First-principles data

formula, space group, system, method, remark, highest zone-center phonon [cm⁻¹], measured
Hg4Cd3S4Se3, R3m, -, SevenNet-l3i5+D3(BJ) (machine-learned potential), without LO-TO splitting, 270, -
chalcopyrite GaAgSe2, -, -, PBE, without LO-TO splitting, 230, highest zone-centre phonon 254.8 cm⁻¹ (Raman scattering)
B2 ZrRu, Pm-3m, -, PBE, without LO-TO splitting, 181, -
HfTi4CN4, R3m, -, PET-MAD-S 1.6 (machine-learned potential), without LO-TO splitting, 656, -
Zn2CdS2Se, I-4m2, -1% uniaxial strain along [100], PBEsol, without LO-TO splitting, 309, -
GaInAsSb, Pmm2, +1.2% biaxial strain in the (001) plane, PET-MAD-S 1.6 (machine-learned potential), without LO-TO splitting, 221, -
hcp Ag, P63/mmc, -1.5% biaxial strain in the (0001) plane, PBE+D3(BJ), without LO-TO splitting, 184, -
NaGe2, P-3m1, on the lattice of SrGe2, PBEsol, without LO-TO splitting, 243, -
rock-salt InN, -, -2.25% biaxial strain in the (001) plane, MACE-MPA-0 (machine-learned potential), without LO-TO splitting, 302, "InN (F-43m): highest zone-centre phonon 457 cm⁻¹ (film, Raman scattering)"
Nowotny–Juza ZnLiN, -, -, CHGNet 0.3.0 (machine-learned potential), without LO-TO splitting, 357, -
zinc-blende GaAs, -, +4.5% shear strain between [110] and [001], bond-order (force field), without LO-TO splitting, 306, unstrained GaAs (F-43m): highest zone-centre phonon 268.2 cm⁻¹ (far-infrared ellipsometry)
Al2NaKTe4, I422, -3% uniaxial strain along [001], PET-OMAD-S (machine-learned potential), without LO-TO splitting, 340, -
PbO, Pmn21, -, rev-vdW-DF2, without LO-TO splitting, 409, -
MgPbSeTe, R3m, on the lattice of PbCdSeTe, r2SCAN, without LO-TO splitting, 190, -
CuAu-ordered GaInP2, -, -, PBE, without LO-TO splitting, 326, "GaInP2 (alloy, F-43m): highest zone-centre phonon 372 cm⁻¹ (infrared transmission)"
Ta5Nb, Cmmm, -, PET-OMAD-S (machine-learned potential), without LO-TO splitting, 184, -